First-principles data

formula & space group & system & method & remark & result & experimental value \\
\hline
ScZrNi4Al2 & P-6m2 & - & HSEsol & - & bulk modulus B 151 GPa & - \\
Cu$_5$RuAl$_6$ & Cmmm & - & DFT-HSE06 & - & bulk modulus B 137 GPa & - \\
Li$_6$AsSb & P$\bar{6}$m2 & - & DFT (LDA) & - & static ε$_r$ 12.2 & - \\
Pb$_4$Se$_3$Te & Cmmm & - & DFT-PBEsol & - & ρ 8.352 g/cm^3; avg. NN distance r$_{NN}$ 3.062 Å & - \\
Zr$_4$NO & P$\bar{4}$2$_1$m & - & DFT-PBEsol & - & computed band gap E$_g$ 0.00 eV & - \\
Li2AuTaSe2S2 & Fmm2 & - & DFT-PBEsol & doubtful & orientationally averaged effective hole mass (harmonic average) 1.110 m0 & - \\
Nb$_2$WIrO$_8$ & Imm2 & - & MS1 & - & heat of formation -1.98 eV atom⁻¹ & - \\
SrHOCl & P6$_3$mc & +2.25% biaxial strain in the (11-20) plane, other dimensions held & sX-LDA & - & computed direct band gap 5.803 eV & - \\
CuTlTe2 & I-42d & - & DFT-r2SCAN & - & heat of formation -0.18 eV atom⁻¹ & CuTlTe2 (phase not stated): formation enthalpy = -72.6 kJ/mol (298 K, EMF) \\
bismuth oxytelluride & I4/mmm & +2.4% biaxial strain in the (100) plane & DFT-PBEsol & - & DOS near E$_F$ (about ±0.2 eV) 0.065 states/eV per atom; strain energy 7.753 meV/atom; direction-averaged in-plane stress σ$_{ip}$ (positive for tension) 2.737 GPa & - \\
ScPt$_2$Cd & P4/mmm & at 20 GPa & WC & - & DOS near E$_F$ (about ±0.2 eV) 0.256 states/eV per atom; average v$_F$ 8.067 10⁵ m/s & - \\
Ba4SbAsBr2 & I-4m2 & on the lattice of Sr4SbAsBr2 & DFT-HSE06 & - & computed band gap E$_g$ 0.62 eV & - \\
Ti$_6$In$_2$C & Fm$\bar{3}$m & - & LAK & doubtful: it includes the strain energy of another functional's geometry & heat of formation -0.36 eV atom⁻¹ & - \\
Pb3Zn2Te5 & R-3m & - & PET-MAD-S 1.6 (machine-learned potential) & - & lowest optical-branch frequency at the BZ center (negative for an imaginary mode) -46.91 cm⁻¹ & - \\
Al$_4$SiC$_4$ & P6$_3$mc & -3% biaxial strain in the (0001) plane & DFT-HSE06 & - & computed direct band gap 2.699 eV; orientationally averaged effective hole mass (harmonic average) 0.966 m0; strain energy 33.58 meV/atom; direction-averaged in-plane stress σ$_{ip}$ (positive for tension) -17.02 GPa & unstrained Al4SiC4 (hexagonal wurtzite-type Al4SiC4, P63mc): smallest direct gap = 3.2 eV (phase modulated spectroscopic ellipsometry) \\
H$_4$MnBi$_3$NS$_6$ & R3 & - & DFT-PBEsol & - & CBM effective mass 0.39 m0 & - \\
Hf$_3$Ge$_3$S$_2$Se$_{10}$ & Cm & - & r2SCAN+D3(BJ) & - & ρ 5.985 g/cm^3; avg. NN distance r$_{NN}$ 2.459 Å; lattice parameter a 14.02 Å; unit-cell edge length b 10.77 Å; c 6.581 Å; β (conventional cell) 116.1 ° & - \\
carbon diselenide & P4$_2$/mnm & at 6 GPa & DFT (LDA) & - & volume 20.1 Å³/atom & - \\
Ta3W3Ti2 & Immm & at 16 GPa & PET-OMAD-S (machine-learned potential) & - & volume 15.3 Å³/atom & - \\
CdHg$_2$Zn$_3$Se$_6$ & Pmm2 & - & DFT-HSE06 & - & photon energy at which the absorption coefficient reaches 10 μm⁻¹ 2.704 eV; optical reflectance for 589 nm light 22.12 %; 589 nm refractive index 2.737; imaginary part of the refractive index at 589 nm 0.306; 193 nm refractive index 2.644; imaginary part of the refractive index at 193 nm 1.826 & - \\
Al$_5$GaN$_5$As & P1 & +2.4% biaxial strain in the (001) plane & DFT-r2SCAN & - & volume 12.5 Å³/atom & - \\
Cs$_2$PdO$_2$ & Immm & - & DFT-r2SCAN & - & Debye temperature derived from elastic moduli 234.3 K & - \\
lead manganese tungstate & C2/m & - & WC & - & net magnetization 0.50 Bohr magnetons per atom & - \\
WIr2Co & Amm2 & - & MACE-MPA-0 (machine-learned potential) & - & Hill shear modulus 189.2 GPa; Hill-averaged Young's modulus 483.1 GPa; Hill-averaged Poisson ratio 0.276; longitudinal acoustic velocity (polycrystalline average) 5.701 km s⁻¹; polycrystalline transverse sound velocity 3.170 km s⁻¹; Debye temperature derived from elastic moduli 437.9 K & - \\
Ta$_4$Rh & I4/m & - & vdW-DF2 & - & volume 18.2 Å³/atom & - \\
Pb$_3$CdSeTe$_3$ & Cm & at 6 GPa & DFT-HSE06 & - & computed band gap E$_g$ 0.57 eV & - \\
Al$_5$AsSe$_4$ & Immm & - & DFT-r2SCAN & - & DOS near E$_F$ (about ±0.2 eV) 0.305 states/eV per atom & - \\
W$_6$CoMn$_2$Ni$_3$ & P4mm & - & DFT-PBEsol & doubtful & DOS near E$_F$ (about ±0.4 eV) 0.899 states/eV per atom; largest on-site spin moment 1.776 μ_B & - \\
C$_4$H$_4$N$_8$ & P2$_1$/c & at 1.5 GPa & DD-RSH-CAM & - & computed band gap E$_g$ 4.85 eV & - \\
NiNb2Se6 & C2/m & - & DFT-PBEsol & doubtful: it includes the strain energy of another functional's geometry & heat of formation -0.65 eV atom⁻¹ & - \\
Sc3CuO & P4/mbm & - & DFT (LDA) & - & c$_{33}$ 224.1 GPa; c$_{44}$ 65.92 GPa; Hill-averaged Poisson ratio 0.262; longitudinal acoustic velocity (polycrystalline average) 6.771 km s⁻¹; polycrystalline transverse sound velocity 3.843 km s⁻¹; Debye temperature derived from elastic moduli 515.1 K & - \\
indium monosulfide & - & sheet & HSE06@PBE & - & computed band gap E$_g$ 2.56 eV & - \\